DFT results

BiTaSe4 (P-6m2) (on the lattice of BiTaS4) was studied in LAK, where its D(E) averaged from about 0.2 eV below to about 0.2 eV above E_F equals 0.699 states/eV per atom.

Within PET-OMat-S (machine-learned potential), RuV2TiO6 (R3) is found to have a stiffness matrix element C11 of 4.23 GPa, a stiffness matrix element C12 of 396.1 GPa, a stiffness matrix element C13 of 163.9 GPa, a stiffness matrix element C33 of 275.0 GPa and a stiffness matrix element C44 of 42.22 GPa.

ZnMgO2 (P3m1) (P3m1 order with 33% unlike pairs) was studied in PBE, where its volume per atom equals 12 Å³/atom.

Within PBE+D3(BJ), WSSe (P-3m1) (+3% biaxial strain in the (0001) plane) is found to have a calculated smallest direct gap of 1.364 eV. Experimentally, WSSe (alloy, P63/mmc) has an optical gap of 1.77 eV (1 layer, micro-photoluminescence peak).

Ga3P2Sb (I-4m2) (on the lattice of Ga3As2Sb) was studied in PBEsol, where its stiffness matrix element C44 equals 46.11 GPa, its Poisson's ratio (Hill) equals 0.175, its longitudinal sound velocity v_l (polycrystalline) equals 4.713 km/s, its transverse sound velocity v_t of the polycrystalline aggregate equals 2.959 km/s and its Θ_D (elastic) equals 333.4 K.

Within SevenNet-l3i5 (machine-learned potential), Sn2HfBa3O9 (Cmmm) is found to have a lowest ω_opt(Γ) (< 0 if imaginary) of 80.95 cm-1.

AlScN2 (Cm) (-1.5% uniaxial strain along [001]) was studied in r2SCAN, where its longest Sc–neighbour distance in the first coordination sphere equals 2.193 Å and its average lateral strain equals 0.468 %.

Cr2AgK3O8 (P-3m1) was studied in HSE06, where its calculated bandgap energy equals 3.6 eV.

Within MACE-MPA-0+D3(BJ) (machine-learned potential), Al2YLaO6 (P-3m1) (remark: without LO-TO splitting) is found to have a highest optical phonon frequency at Γ of 851 cm-1.

AuNa5O2S (P4/mmm) (-1.6% biaxial strain in the (001) plane) was studied in PBE, where its electron effective mass equals 0.48 m_0.

MnAgK2F6 (Fm-3m) (on the lattice of Rb2AgMnF6) was studied in PBEsol, where its D(E) averaged from about 0.2 eV below to about 0.2 eV above E_F equals 0.208 states/eV per atom, its spin polarization near E_F equals 100 % and its max. atomic spin moment m_s equals 3.748 μB.

Within GW (G0W0@PBE), W4S4Se3Te (Pm) is found to have a calculated bandgap energy of 1.3 eV.